First-principles data

According to PBEsol, In4BAs3Sb2 (Cm, No. 8) has an average volume per atom of 26.8 Å3/atom. According to r²SCAN, bct In (uniaxial strain ε = +2% along [001]) has an average volume per atom of 26.3 Å3/atom. Measurements on unstrained In (I4/mmm) find a volume of 26.02 Å³/atom (diffraction). At the BEEF-vdW level, TaRu5Al4 (P4/mmm, No. 123) shows an average volume per atom of 14.2 Å3/atom. At the PBEsol level, Mn2AlIn (P4/mmm, No. 123) shows an average volume per atom of 14.6 Å3/atom. At the vdW-DF3-opt1 level, V3Ag2 (I4/mmm, No. 139) shows an average volume per atom of 14.6 Å3/atom. At the optB88-vdW level, PH2F3 (Cmcm, No. 63) (at p = 1 GPa) shows an average volume per atom of 10.4 Å3/atom. According to BEEF-vdW, Ag2CdSiS2Se2 (Fmm2, No. 42) has an average volume per atom of 25.3 Å3/atom. At the optB86b-vdW level, Ti2Te (P63/mmc) shows an average volume per atom of 19.9 Å3/atom. At the r²SCAN+SOC level, TiZrSb (I4/mmm) shows an average volume per atom of 21.0 Å3/atom. At the PBEsol level, Co3Ag2Ni (C2/m, No. 12) shows an average volume per atom of 12.6 Å3/atom. According to MS-B86bl, CdO (Fm-3m, No. 225) (-1.2% (001) biaxial strain) has an average volume per atom of 13.4 Å3/atom. Experimentally, unstrained CdO (Fm-3m) has a volume of 12.94 Å³/atom (diffraction). At the PBEsol level, LiCu3O2 (P2) shows an average volume per atom of 12.3 Å3/atom. At the PBEsol level, Cs4Ca2Te3S (Cm, No. 8) shows an average volume per atom of 45.2 Å3/atom. According to PBEsol, 2H-SiGe (at p = 6 GPa) has an average volume per atom of 19.9 Å3/atom. At the PBEsol level, CuSi (Immm, No. 71) (at p = 7.5 GPa) shows an average volume per atom of 13.0 Å3/atom. At the HSE06 level, YVSe4 (I4_1/a, No. 88) shows an average volume per atom of 24.9 Å3/atom.